DFT results

intermetallic Fe2Mo (space group P63/mmc), -1% uniaxial strain along [11-20] | GGA-PBEsol (remark: doubtful) | magnetic moment: 0.40 μB per atom
hafnium tungsten nitride HfWN2 (space group P-6m2) | PET-OMat-S (machine-learned potential) | elastic constant C44: 171.6 GPa | Poisson's ratio (Hill average): 0.243 | longitudinal speed of sound in a polycrystal: 6.172 km/s | transverse speed of sound in a polycrystal: 3.596 km/s | elastic Debye temperature: 533.7 K
high quartz (silica), -4.5% uniaxial strain along [1-100] | HSE06@PBE | calculated smallest direct gap: 7.508 eV; vs observed: unstrained SiO2 (P42/mnm): optical gap = 8.75 eV (single crystal, 290 K, optical absorption threshold)
titanium tetrachloride (space group P2/c) | LDA | calculated band gap: 2.30 eV
gallium selenide, nanosheet, +1.6% biaxial strain in its plane | PBE+D4 | energy relative to the unstrained cell: 3.930 meV/atom | mean in-plane stress, positive in tension: 1.365 N/m
ordered Hf0.5Zr0.5N (space group Pmmn), +1% biaxial strain in the (001) plane | r²SCAN (remark: doubtful) | density of states within about 0.2 eV of the Fermi level: 0.266 states/eV per atom
lithium chromium niobium oxide LiCrNbO4 (space group Imma) | revPBE | formation energy: -2.18 eV per atom
intermetallic AgSn2 (space group I4/mmm) | revPBE | density of states within about 0.2 eV of the Fermi level: 0.391 states/eV per atom | mean Fermi velocity: 9.985 10⁵ m/s
zirconium nitride Zr3N (space group R-3c), -2.25% biaxial strain in the (0001) plane | r²SCAN | density of states at the Fermi level: 0.801 states/eV per atom | energy relative to the unstrained cell: 15.66 meV/atom | mean in-plane stress, positive in tension: -6.191 GPa
intermetallic NiAl5 (space group C2/m), +3% biaxial strain in the (001) plane | GGA-PBEsol | calculated band gap: 0.00 eV
Ti3C2Ta (space group P63/mmc) | PET-OMat-S (machine-learned potential) | formation energy: -0.60 eV per atom
HFeO2 (space group Cmcm) | WC (remark: not the ground state) | density of states within about 0.2 eV of the Fermi level: 0.526 states/eV per atom | spin polarisation near the Fermi level: -23.10 % | largest spin moment on one atom: 3.433 μB; vs observed: HFeO2 (Pnma): ordered moment = 3.8 μB (powder, for Fe, quoted from Bocquet and Kennedy)
B2 CaCd (space group Pm-3m) | SevenNet-l3i5 (machine-learned potential) | formation energy: -0.36 eV per atom
Tm3Ni2Zn (space group Fd-3m) | GGA-PBE | volume: 19.2 Å³ per atom
Ba2OBr2 (space group Cmmm) | GGA-PBE | mean electronic relative permittivity: 3.670
titanium nickel silicide TiNiSi2 (space group P4/mmm) | GGA-PBE | bulk modulus: 155 GPa
hafnium niobium oxide HfNb3O8 (space group Immm), at 6 GPa | r²SCAN | longest distance from Hf to its first shell of neighbours: 2.076 Å | change in volume: -2.264 %
4H-germanium, +2% biaxial strain in the (0001) plane | HSE (remark: doubtful: the step to a band edge, which was taken from another method's bands, may not hold here) | calculated band gap: 0.00 eV
platinum nickel silicide PtNiSi (space group I-4m2) | GGA-PBEsol | density of states within about 0.2 eV of the Fermi level: 0.502 states/eV per atom | mean Fermi velocity: 5.712 10⁵ m/s
ordered In0.5Ga0.5Se0.5Te0.5 (space group P-6m2) | PET-MAD-S 1.6+D3(BJ) (machine-learned potential) | formation energy: -0.56 eV per atom
chromium molybdenum nitride CrMoN2 (space group P-3m1), -1% biaxial strain in the (0001) plane | PW91 | density of states within about 0.2 eV of the Fermi level: 0.631 states/eV per atom | mean Fermi velocity: 4.681 10⁵ m/s
NiAs-type titanium monosulfide, +1% uniaxial strain along [0001] | MS2 | density of states within about 0.2 eV of the Fermi level: 0.521 states/eV per atom | mean Fermi velocity: 2.737 10⁵ m/s
B1 hafnium carbide | r²SCAN | volume: 12.4 Å³ per atom
ordered Zn0.75Hg0.25S0.25Se0.5Te0.25 (space group Pm) | GGA-PBE | formation energy: -0.50 eV per atom
NbWS2Se2 (space group P3m1), -0.8% biaxial strain in the (0001) plane | GGA-PBE | density of states within about 0.2 eV of the Fermi level: 0.455 states/eV per atom
intermetallic LaReZn2 (space group P4/mmm) | WC | mean Fermi velocity: 3.188 10⁵ m/s
ordered Ge0.75Si0.25O2 (space group P2/m), at 10 GPa | r²SCAN | lattice constant a: 4.291 Å | lattice constant b: 2.807 Å | lattice constant c: 8.607 Å | density: 5.989 g/cm³ | mean distance to the nearest neighbour: 1.818 Å | mean distance from the Ge site to its 6 nearest neighbours: 1.862 Å
tungsten niobium antimonide WNbSb2 (space group P-6m2) | GGA-PBE | volume: 20.7 Å³ per atom
ordered Zr0.75Ti0.25O2 (space group Amm2) | rigid-ion Morse (force field) (remark: doubtful) | volume: 10.8 Å³ per atom
LaLuSc2O6 (space group P4/mmm) | GGA-PBE | calculated band gap: 2.73 eV
GeSi14C (space group P3m1) | GGA-PBE (remark: doubtful: it includes the strain energy of another functional's geometry) | formation energy: 0.15 eV per atom
Zn5S4Se (space group I-4m2) | GGA-PBEsol | formation energy: -0.78 eV per atom